Computed values

Crystal; Space group; Case; Functional; Remark; Result; lab value
Sn2Ti2S7Se; P3m1; -; PET-OMat-S+D3(BJ) (machine-learned potential); -; lowest optical phonon at the zone centre (negative if imaginary) -34.94 cm⁻¹; -
HgMg₃S₂Se₂; P3m1; -; r²SCAN; -; "shear modulus (Hill average) 17.21 GPa; Young's modulus (Hill average) 46.67 GPa; elastic constant C11 78.62 GPa; elastic constant C12 45.56 GPa; elastic constant C13 36.74 GPa"; -
AlSb; F4̄3m; -; DFT-LDA; without LO-TO splitting; top optical phonon 322 cm-1; highest zone-centre phonon 319 cm⁻¹ (infrared reststrahlen reflectivity)
SnZrSSe₃; P3m1; -; RPBE; -; calculated band gap 0.44 eV; -
KV₂O₅; Pmmn; -; GGA-PBEsol; -; energy of formation -2.42 eV/atom; -
Co₂NiSi₆; P3̄m1; at a pressure of 6 GPa; GGA-PBEsol; -; "lattice constant a 3.721 Å; lattice constant c 9.171 Å; density 5.211 g/cm³; mean distance to the nearest neighbour 2.263 Å; shortest distance from Co to its first shell of neighbours 2.244 Å; longest distance from Co to its first shell of neighbours 2.290 Å"; -
ScAu₂; Fd3̄m; -; DFT-LDA; -; density of states within about 0.2 eV of the Fermi level 1.321 states/eV per atom; -
Li₂CuBr₃; P3̄m1; -; PET-OMat-S (machine-learned potential); -; volume 20.4 Å³/atom; -
ordered NbAs₀.₇₅P₀.₂₅; C2; -1.6% biaxial strain parallel to (010); r²SCAN; -; volume 16.9 Å³/atom; -
Pd4Ga3Si; R3; -; GGA-PBE; -; volume 15.0 Å³/atom; -
ordered Mg₀.₅Zn₀.₅O; Cmmm; relaxed from Cmmm structure 1; rigid-ion Morse (force field); -; volume 12.4 Å³/atom; -
Pb2OF5; C2/m; -; HSE06@PBE; -; calculated smallest direct gap 2.541 eV; -